Computed values

* dipotassium selenide (I4/mmm), ε_biaxial = +1.5%, strain plane (001): HSE06@PBE calculated width of the largest electronic gap close to EF 2.955 eV, calculated energy of the lowest unoccupied state relative to the highest occupied state 2.955 eV
* MoWS4 (R3m), In(Mo) defect, 1-in-4 replacement: LDA calculated width of the largest electronic gap close to EF 0.560 eV, calculated energy of the lowest unoccupied state relative to the highest occupied state 0.000 eV; vs lab value: Mo0.5W0.5S2 (R3m): optical gap 1.87 eV (nanostructure, 1 layer, 295 K, reflectance contrast)
* InGaAlN3 (Cm): PBE calculated width of the largest electronic gap close to EF 1.203 eV, calculated energy of the lowest unoccupied state relative to the highest occupied state 1.203 eV
* AlIn3N4 (P3m1): r2SCANh calculated width of the largest electronic gap close to EF 1.210 eV, calculated energy of the lowest unoccupied state relative to the highest occupied state 1.210 eV
* CaSrF4 (R-3m), Ag(Ca) defect, -1.5% biaxial strain in the (0001) plane (cubic {111}), 1 in 4 substituted: PBE0@PBE calculated width of the largest electronic gap close to EF 4.917 eV, calculated energy of the lowest unoccupied state relative to the highest occupied state 3.261 eV, cell spin magnetic moment 1 μB, largest local spin magnetic moment μ_spin 0.577 μB
* Zn3GeO4 (R3m): HSE06@PBE calculated width of the largest electronic gap close to EF 1.256 eV, calculated energy of the lowest unoccupied state relative to the highest occupied state 1.256 eV
* aluminum(III) oxide (Pbcn), V(Al)^× defect, 40 atoms per supercell: r2SCAN0 calculated width of the largest electronic gap close to EF 5.409 eV, calculated energy of the lowest unoccupied state relative to the highest occupied state 1.026 eV, cell spin magnetic moment 3 μB, largest local spin magnetic moment μ_spin 0.677 μB; vs lab value: undoped Al2O3 (phase not stated): band gap 8.8 eV
* InGa3P4 (R3m), As substituting for P (site 1 of 4), 1 in 16: PBE0@PBE calculated width of the largest electronic gap close to EF 2.395 eV, calculated energy of the lowest unoccupied state relative to the highest occupied state 2.395 eV
* Al3InN4 (P3m1), Zn(In) defect, 1-in-4 replacement: PBEsol+U calculated width of the largest electronic gap close to EF 1.686 eV, calculated energy of the lowest unoccupied state relative to the highest occupied state 0.000 eV
* TiZrHf2O8 (I-42m), Sc(Zr) defect, 1-in-4 replacement: PBE calculated width of the largest electronic gap close to EF 3.340 eV, calculated energy of the lowest unoccupied state relative to the highest occupied state 0.000 eV
* Mn3Cd2O8 (P63mc): HSE06 calculated width of the largest electronic gap close to EF 2.265 eV, calculated energy of the lowest unoccupied state relative to the highest occupied state 2.265 eV, largest local spin magnetic moment μ_spin 3.041 μB
* Ge3Si3N8 (R-3m): r2SCAN calculated width of the largest electronic gap close to EF 3.149 eV, calculated energy of the lowest unoccupied state relative to the highest occupied state 3.149 eV
* CdHgPCl (Pmm2), Te substituting for P, 25% Te: rev-vdW-DF2 calculated width of the largest electronic gap close to EF 0.263 eV, calculated energy of the lowest unoccupied state relative to the highest occupied state 0.000 eV
* Al3InSb4 (P-43m): r2SCAN calculated width of the largest electronic gap close to EF 1.193 eV, calculated energy of the lowest unoccupied state relative to the highest occupied state 1.193 eV
* Na2LiN3O6 (Cm): PBEsol calculated width of the largest electronic gap close to EF 2.128 eV, calculated energy of the lowest unoccupied state relative to the highest occupied state 2.128 eV
* BAlAs2 (P-4m2), neutral Al-on-B antisite, 32-atom cell: HSE06+D3(BJ) calculated width of the largest electronic gap close to EF 1.329 eV, calculated energy of the lowest unoccupied state relative to the highest occupied state 1.329 eV